1. C3GeNb3Sn (Pmm2, no. 25): r²SCAN mean atomic volume 16.8 Å^3/atom
2. antifluorite dilithium telluride, at a pressure of 1.5 GPa: GGA-PBE mean atomic volume 22.4 Å^3/atom; vs expt.: Li2Te (Fm-3m) at ambient pressure: volume 22.93 Å³/atom (diffraction)
3. cesium titanium(IV) chloride (Cs2TiCl6) (Fm-3m, no. 225), at a pressure of 1.5 GPa: PET-OMat-S+D3(BJ) (machine-learned potential) mean atomic volume 27.5 Å^3/atom; vs expt.: Cs2TiCl6 (Fm-3m) at ambient pressure: volume 29.64 Å³/atom (diffraction)
4. Ge2NbSi2W (Amm2, no. 38): r²SCAN mean atomic volume 14.8 Å^3/atom
5. columbite titanium(IV) oxide, +0.8% axial strain in the [001] direction: MACE-MPA-0 (machine-learned potential) mean atomic volume 10.6 Å^3/atom; vs expt.: unstrained TiO2 (P42/mnm): volume 10.41 Å³/atom (diffraction)
6. K2Si4O9 (P-1): MACE-MPA-0 (machine-learned potential) mean atomic volume 16.8 Å^3/atom; vs expt.: K2Si4O9 (P63/m): volume 12.00 Å³/atom (diffraction)
7. ordered Ga0.5Al0.5As (P3m1, no. 156), at a pressure of 0.5 GPa: GGA-PBE mean atomic volume 23.5 Å^3/atom
8. sodium bromide (NaBr) (P6_3/mmc, no. 194), initial structure: P-62m: r²SCAN mean atomic volume 26.8 Å^3/atom; vs expt.: NaBr (Fm-3m): volume 26.64 Å³/atom (diffraction)
9. Co3Cu3La2 (Pmmm, no. 47), (001) plane strained biaxially by +2.4%: DFT-LDA mean atomic volume 14.8 Å^3/atom
10. L12 Pt3Zn: r²SCAN mean atomic volume 14.8 Å^3/atom; vs expt.: volume 14.75 Å³/atom (diffraction)
11. Co6Pd (C2/m, no. 12), (001) plane strained biaxially by -2.4%: PET-OMat-S (machine-learned potential) mean atomic volume 11.3 Å^3/atom
12. MoN3TaW (R3, no. 146), (0001) plane strained biaxially by +1.5%: PET-MAD-S 1.6 (machine-learned potential) mean atomic volume 10.6 Å^3/atom
13. IrRhPt6 (P-6m2): GGA-PBEsol mean atomic volume 14.8 Å^3/atom
14. ordered In0.6Al0.4P (R3m, no. 160): GFN1-xTB (tight binding) mean atomic volume 24.3 Å^3/atom
15. S8Sn3Ti (R-3m, no. 166), +2% axial strain in the [1-100] direction: SevenNet-l3i5 (machine-learned potential) mean atomic volume 23.7 Å^3/atom
16. tetragonal BiLaOS2, +0.75% axial strain in the [110] direction: PET-MAD-S 1.6+D3(BJ) (machine-learned potential) mean atomic volume 22.5 Å^3/atom
17. HgY (Pm-3m, no. 221): GGA-PBE mean atomic volume 25.9 Å^3/atom; vs expt.: volume 24.92 Å³/atom (diffraction)
18. PtSe4Ta (P2/m, no. 10): DFT-LDA mean atomic volume 21.3 Å^3/atom
19. Ag3Ni3Sn2 (Pm, no. 6), (001) plane strained biaxially by +2.4%: WC mean atomic volume 16.0 Å^3/atom
20. ErNiRuSi2 (I-4m2, no. 119): GGA-PBE mean atomic volume 15.8 Å^3/atom
21. orthorhombic germanium(II) sulfide (Pnma, no. 62), (100) plane strained biaxially by +2%: DFT-LDA mean atomic volume 19.8 Å^3/atom; vs expt.: unstrained GeS (Pnma): volume 20.48 Å³/atom (diffraction)
22. Ta2Al3C4 (P63/mmc): GGA-PBEsol mean atomic volume 11.1 Å^3/atom
23. NiCu (Cmmm): PET-OMat-S (machine-learned potential) mean atomic volume 11.2 Å^3/atom
24. BrKO3 (R3m, no. 160), (0001) plane strained biaxially by -2%: GGA-PBE mean atomic volume 18.2 Å^3/atom; vs expt.: unstrained BrKO3 (R3m): volume 16.95 Å³/atom (diffraction)
25. Sb4S3Te3 (C2/m), -2% biaxial strain in the (001) plane: PET-OMat-S+D3(BJ) (machine-learned potential) mean atomic volume 27.7 Å^3/atom
26. copper thiogallate (CuGaS2) (P3m1, no. 156), (10-10) plane strained biaxially by +2%: GGA-PBE mean atomic volume 19.9 Å^3/atom; vs expt.: unstrained CuGaS2 (I-42d): volume 18.72 Å³/atom (diffraction)
27. HfVN2 (Pmmm), -0.75% biaxial strain in the (001) plane: SevenNet-0 (machine-learned potential) mean atomic volume 10.4 Å^3/atom
28. zinc-blende Si0.5Ge0.5: r²SCAN mean atomic volume 21.4 Å^3/atom
29. CuPt-ordered InP0.5As0.5, (0001) plane strained biaxially by +2%: GGA-PBEsol mean atomic volume 27.4 Å^3/atom
30. ordered ZnS0.2Se0.6Te0.2 (Imm2, no. 44): GGA-PBEsol mean atomic volume 22.8 Å^3/atom
31. iron palladium (FePd) (Pm-3m, no. 221): SevenNet-0 (machine-learned potential) (remark: not the ground state) mean atomic volume 14.2 Å^3/atom
32. O9Pb3Sn2Zr (Pmm2, no. 25), (001) plane strained biaxially by +0.5%: GGA-PBEsol mean atomic volume 14.0 Å^3/atom